Simulation summary

thortveitite-type In2Ge2O7 (space group C2/m) by r²SCAN -> K0 150 GPa
LiSrCd4 (space group P-6m2), (10-11) face by r²SCAN -> specific surface energy 0.69 J/m²
In3AlP4 (space group I-42m) by r²SCAN -> net spin moment 0.00 Bohr magnetons per atom
YSc2Te (space group Cmcm), (130) face by r2SCAN+rVV10 -> specific surface energy 1.15 J/m²
Y2CTe (space group P63/mmc) by r2SCAN+rVV10 -> phonon mean free path at 50% cumulative lattice thermal conductivity at 300 K (BTE, r2SCAN) 17.4 nm, r2SCAN BTE 4ph share of heat-carrying phonon scattering at T = 300 K 5.9 %
Sc3MoN4 (space group I-43m), temperature: 300 by Boltzmann equation in r2SCAN -> r2SCAN BTE mode-averaged phonon linewidth normalized by frequency at 300 K 0.70 %
DyBi2O4Br (space group P4/mmm) by r2SCAN+rVV10 -> E_form -2.24 eV atom⁻¹
M'-YTaO4 (space group P2/c) by HSE06 -> computed electronic band gap 5.76 eV; vs observed: band gap 5.1 eV (powder, absorption edge and luminescence excitation)
GeSiO4 (space group I-4) by TASK -> computed energy difference ΔEg between the smallest direct and fundamental band gaps in TASK 0.05 eV
Mn2As (space group P4/nmm) by r²SCAN -> computed electronic band gap 0.00 eV
CaCdZn2Se4 (space group I-42m), (110) face by r2SCAN+rVV10 -> specific surface energy 0.50 J/m²
Fe3AlH (space group Pm-3m) by r2SCAN, quasi-harmonic to first order -> r²SCAN orientation-averaged coefficient of linear thermal expansion at 300 K 10.27 ppm/K, mean linear CTE (300–1000 K, r2SCAN) 12.1 ppm/K, mode-averaged Grüneisen parameter at 300 K calculated with the r²SCAN functional 1.42, constant-volume thermal pressure coefficient at 300 K from the r2SCAN functional 4.48 MPa/K
Ba4TiSn3Si12O36 (space group P312) by Boltzmann equation in r2SCAN -> off-diagonal share of the lattice thermal conductivity at 300 K from r2SCAN Boltzmann transport 23.00 %, average frequency-normalised phonon broadening at 300 K at the r2SCAN level 1.7 %
monoclinic NbTe2 by r2SCAN, from the optical spectrum -> Drude plasma energy ħω_p 2.18 eV
TlPb4Se5 (space group I4/mmm), start: PBEsol by G₀W₀@PBEsol -> G0W0/PBEsol hot-hole lifetime at 2 eV 5.2 fs, inelastic mean free path λh for holes at 2 eV from one-shot GW with a PBEsol starting point 3.5 nm, electron λ_inel (5 eV, G₀W₀ on PBEsol) 1.9 nm
K2MnSe2 (space group Ibam) by HSE06 -> computed smallest direct band-gap energy Eg,dir 3.41 eV, computed Eg (with SOC) 3.23 eV